Computed values

rev-vdW-DF2 predicts that 2H-TaS2 (P63/mmc) (-1.5% uniaxial strain along [1-100]) (remark: without LO-TO splitting) has a maximum zone-center phonon frequency (no LO-TO splitting) of 396 cm^-1. In experiments on unstrained TaS2 (2H, P63/mmc), the highest zone-centre phonon is 400 cm⁻¹ (Raman spectroscopy). r2SCAN gives KBiTe2 (R3m) (remark: doubtful) a c-axis component of the lattice thermal conductivity tensor at room temperature of 0.972 W/m·K. PBEsol predicts that Br2PSbSr4 (I-4m2, no. 119) (at 1 GPa) has a cell volume per atom of 31.7 Å³/atom. PBEsol predicts that Ni4Pt (I4/m, no. 87) (uniaxial strain ∥ [110]: -3%) has a density of states within about 0.2 eV of the Fermi energy of 1.474 states/eV per atom, a DOS spin polarization near EF of -71.86 %, a largest on-site spin moment of 0.673 μ_B, an elastic strain energy of 7.431 meV per atom and a uniaxial stress σ (positive in tension) of -6.890 GPa. PBEsol gives BSb (R-3m, no. 166) a density of states within about 0.2 eV of the Fermi energy of 0.069 states/eV per atom. BEEF-vdW gives MgSeTeZn (R3m, no. 160) a lowest zone-center optical phonon frequency (negative if imaginary) of 40.32 cm^-1. HISS predicts that TiCu3 (Pm-3m) has a theoretical VBM–CBM gap of 0.00 eV. PBEsol gives Li3Zn (I4/mmm, no. 139) a basal-plane ρλ of 9.068 10⁻¹⁶ Ω m² and an out-of-plane (c-axis) ρλ product of 9.402 10⁻¹⁶ Ω m². optB86b-vdW predicts that TiTaSi2 (Pmc21) (remark: doubtful: it includes the strain energy of another functional's geometry) has a ΔEf of -0.59 eV per atom. PBEsol gives IrRbS2 (P-3m1, no. 164) (constrained to the KIrS2 lattice) a static dielectric constant of 10.5. r2SCAN+D3(BJ) gives InGa7Se6S2 (P3m1) (+2% uniaxial strain along [11-20]) a mean ε_trans of -0.502 %. LDA gives BeCaTe3Zn (P3m1, no. 156) a hole effective mass (harmonic mean over directions) of 0.445 m0.